* BiNbSnNaO6 (F-43m): LAK DOS near EF (about ±0.2 eV) 0.161 states/eV per atom
* 4H-SiC (P63mc), started as P63mc (form 2): DFT-r2SCAN volume per atom 10.3 A^3/atom; vs lab value: SiC (R3m): volume 10.36 Å³/atom (diffraction)
* AlGaInAs3 (Pmm2), under uniaxial strain of +1.5% in the [001] direction: PET-MAD-S 1.6+D3(BJ) (machine-learned potential) volume per atom 24.4 A^3/atom
* CoPdLa2Si4 (Amm2), at 8 gigapascals: DFT-PBEsol volume per atom 17.2 A^3/atom
* aluminum tantalate (Cmmm): WC theoretical Eg^dir 1.773 eV
* rock-salt hafnium carbide, (001)-plane biaxial strain: +2%: DFT-PBE (remark: without LO-TO splitting) highest Γ-point phonon frequency 459 cm-1
* Zr2HfPb3O9 (P3m1): MACE-MPA-0 (machine-learned potential) heat of formation -2.64 eV per atom
* orthorhombic lanthanum dititanate (Cmc21), (010)-plane biaxial strain: -1.5%: HSEsol theoretical Eg 4.30 eV; vs lab value: unstrained La2Ti2O7 (monoclinic perovskite, P21): band gap 3.8 eV
* ordered Sb0.5As2.5Ga2 (Cm): GFN1-xTB (tight binding) bulk elastic modulus 63 GPa
* MnPdNi2 (I4/mmm): SCAN magnetic moment per atom 1.38 μB/atom
* germanium disulfide-II, (110)-plane biaxial strain: -1.5%: PBE+D3(BJ) volume per atom 22.8 A^3/atom; vs lab value: unstrained GeS2 (I-42d): volume 22.88 Å³/atom (diffraction)
* ordered Zr0.5Ti0.5Ge (Amm2): revTPSS theoretical Eg 0.00 eV
* ordered Ga0.5Al0.5P0.25As0.75 (P-4m2): DFT-r2SCAN volume per atom 22.2 A^3/atom
* lithium zinc phosphide (F-43m): r2SCAN+D3(BJ) volume per atom 15.1 A^3/atom; vs lab value: volume 16.08 Å³/atom (diffraction)
* cubic perovskite MgAgF3 (Pm-3m): DFT-PBEsol volume per atom 12.0 A^3/atom
* NbVC2 (P4/mmm): DFT-PBE (remark: without LO-TO splitting) highest Γ-point phonon frequency 653 cm-1